Task: estimate the PBEsol result for tetragonal strontium hydride bromide (100) (P4/nmm, tetragonal) (12.5 Å thick layer).
Answer: electron affinity 1.45 eV

Q: What does PBEsol give for the (100) surface of InAl4P3As2 (Imm2) (4.0 Å film)?
A: The average distance from each atom to its closest neighbor is 2.342 Å, the extent of the slab's atomic coordinates along the surface normal is 2.611 Å and the minimum atomic pair distance r_min is 2.289 Å.

Q: What does PBE give for a neutral La self-interstitial in monoclinic CaCu4Ge4La (C2/m, monoclinic) (30-atom supercell)?
A: The electronic DOS in a window of about ±0.4 eV centered on the Fermi energy is 0.287 states/eV per atom.

Q: What does HSE06@PBE give for a sheet of PdPtSe2S2?
A: The calculated band-gap energy is 2.07 eV.

Q: What does PBE0@PBE give for the (010) surface of InGa3P4 (Cm) (9.8 Å film)?
A: The calculated band-gap energy is 2.30 eV.

Task: estimate the r²SCAN+D3(BJ)-ATM result for Ga incorporated on the Zn sublattice in tetragonal O8SiSnZn4 (I-4, tetragonal) (on 1 of 8 sublattice sites).
Answer: calculated max. energy gap near E_F 2.063 eV and calculated highest occupied to lowest unoccupied eigenvalue gap 0.000 eV

Q: What does PBE+D3(BJ) give for Br incorporated on the Se sublattice (next to 3 W) in trigonal Mo3S6Se2W (P3m1, trigonal) (on 1 of 6 sublattice sites)?
A: The a-axis length is 3.175 Å, the c-axis length is 24.50 Å, the average distance from the dopant site to its 3 nearest neighbors is 2.619 Å and the relative variation of the volume per atom is -0.313 %.

Task: estimate the PBEsol result for trigonal ordered Ga0.5Al0.5P (11-20) (P3m1, trigonal) (3.8 Å thick layer).
Answer: electron affinity 3.89 eV

In the lab, bulk MgTe (β, wurtzite, P63mc) shows a band gap of 3.49 eV (direct).
Task: estimate the PBEsol result for wurtzite magnesium telluride (10-10) (P63mc, hexagonal) (4.0 Å thick layer).
Answer: calculated band-gap energy 2.88 eV

Task: estimate the PW91 result for the (111) facet of strontiofluorite (strontium fluoride) (6.8 Å thick layer).
Answer: calculated band-gap energy 6.21 eV

Q: What does PBE+D3(BJ) give for neutral Li at an interstitial site in trigonal I2O6Zn (P3, trigonal) (27-atom supercell, referenced to the pure elements)?
A: The ΔE_f is -1.76 eV.

Task: estimate the revPBE result for orthorhombic GaN3Sc2 (010) (Immm, orthorhombic) (4.5 Å thick layer).
Answer: electron affinity 2.52 eV

Q: What does PBE+D3(BJ) give for N incorporated on the S sublattice in 1T-tin disulfide ((0001)-oriented, in-plane biaxial strain of +1.6%, 1 of 18 sites doped)?
A: The a-axis length is 3.728 Å, the c-axis length is 5.653 Å, the average distance from the dopant site to its 3 nearest neighbors is 2.222 Å and the relative variation of the volume per atom is -1.104 %.

Task: estimate the PBEsol result for tetragonal niobium nitride (110) (I41md, tetragonal) (5.1 Å thick layer).
Answer: electron affinity 2.94 eV

Q: What does PBE+D3 give for Al incorporated on the Cd sublattice in trigonal CdO3Zn2 (P3m1, trigonal) (on 1 of 4 sublattice sites) (remark: doubtful: it includes the strain energy of another functional's geometry)?
A: The energy of substitution is -4.41 eV.

Task: estimate the PBE result for substitutional In in bct tin (I4/mmm, tetragonal) (on 1 of 32 sublattice sites).
Answer: electronic DOS in a window of about ±0.4 eV centered on the Fermi energy 0.541 states/eV per atom

Q: What does PBEsol give for cubic HgPt3 (Pm-3m, cubic)?
A: The formation energy from the elements is 0.04 eV atom⁻¹.

Q: What does PBE give for FeB-type titanium monosilicide (100) (9.7 Å thick layer)?
A: The electronic DOS in a window of about ±0.2 eV centered on the Fermi energy is 0.544 states/eV per atom.

Task: estimate the LDA result for Hf4CN3 (Pm-3m).
Answer: aggregate shear-wave velocity V_S 3.709 km/s and θ_D from the mean sound velocity 544.8 K

Q: What does optB86b-vdW give for hexagonal La3Y (0001) (P63/mmc, hexagonal) (6.0 Å thick layer) (remark: doubtful: it includes the strain energy of another functional's geometry)?
A: The surface energy is 0.86 J m⁻².

Q: What does PBEsol give for monoclinic Cd7MgS4Se2Te2 (Pm, monoclinic)?
A: The formation energy from the elements is -0.60 eV atom⁻¹.

Task: estimate the LDA result for rhombohedral Cu3InO2 (0001) (R-3m, rhombohedral) (13.0 Å thick layer).
Answer: electron affinity 4.35 eV

Q: What does PBE give for monoclinic Ag3Br4Li (C2/m, monoclinic) (remark: without LO-TO splitting)?
A: The maximum zone-center phonon frequency (no LO-TO splitting) is 187 1/cm.

Q: What does PBEsol give for Bi substituting for Ge (site 2 of 5) in Ge5SiN8 (Pm) (1 in 10)?
A: The a-axis length is 8.116 Å, the cell parameter along the b axis is 3.105 Å, the c-axis length is 7.959 Å, the average distance from the dopant site to its 4 nearest neighbors is 2.140 Å and the relative variation of the volume per atom is 3.505 %.

Q: What does PET-OMat-S (machine-learned potential) give for orthorhombic C6Cr4NbTa (Pmmm, orthorhombic)?
A: The cell volume per atom is 9.7 Å³/atom.

In the lab, ZrO2 (monoclinic, P21/c) shows a mean surface energy of 2.9 J/m² (surface enthalpy, hydrated surface, averaged over facets, calorimetry on nanoparticles).
Q: What does rigid-ion Morse (force field) give for polar orthorhombic zirconia (100) (5.3 Å thick layer) (remark: doubtful: the cells may differ in a second way, such as a distortion that only some of them made, so their differences needn't come from the stated change)?
A: The surface energy is 2.15 J m⁻².

Task: estimate the PBE result for rhombohedral ordered Mg0.5Zn0.5O (11-20) (R-3m, rhombohedral) (6.1 Å thick layer).
Answer: surface energy 1.62 J m⁻²

When GaTe (P63/mmc) is measured, a = 4.06, c = 16.96 Å (GaS type). When GaTe (monoclinic, C2/m) is measured, the density is 5.44 g/cm³.
Q: What does PBE+D3(BJ) give for h-gallium telluride?
A: The a-axis length is 4.072 Å, the c-axis length is 16.69 Å, the calculated density is 5.470 g/cc, the average distance from each atom to its closest neighbor is 2.563 Å and the avg. interlayer spacing is 8.344 Å.

Experiment gives SrCuO2 (Cmcm) a = 3.574, b = 16.332, c = 3.911 Å (orthorhombic, zigzag Cu-O chains, powder X-ray diffraction, on the paper's own axes).
Task: estimate the PBEsol result for SrCuO2 (Cmcm).
Answer: a-axis length 3.578 Å, cell parameter along the b axis 16.00 Å and c-axis length 3.917 Å

In experiments on undoped LiF (Fm-3m), the band gap is 13.6 eV (direct, at zone centre).
Task: estimate the PBEsol result for S substituting for F in wurtzite LiF (P63mc) (1 in 18).
Answer: calculated max. energy gap near E_F 4.746 eV and calculated highest occupied to lowest unoccupied eigenvalue gap 0.000 eV

Q: What does PBEsol give for Al incorporated on the Si sublattice in willemite-II silicon nitride (8.33% Al-doped)?
A: The total magnetization of the cell is 1 μ_B and the maximum atom-resolved spin moment is 0.060 μ_B.

Q: What does PBEsol give for rhombohedral F3LiNb (R-3c, rhombohedral)?
A: The cell volume per atom is 11.2 Å³/atom.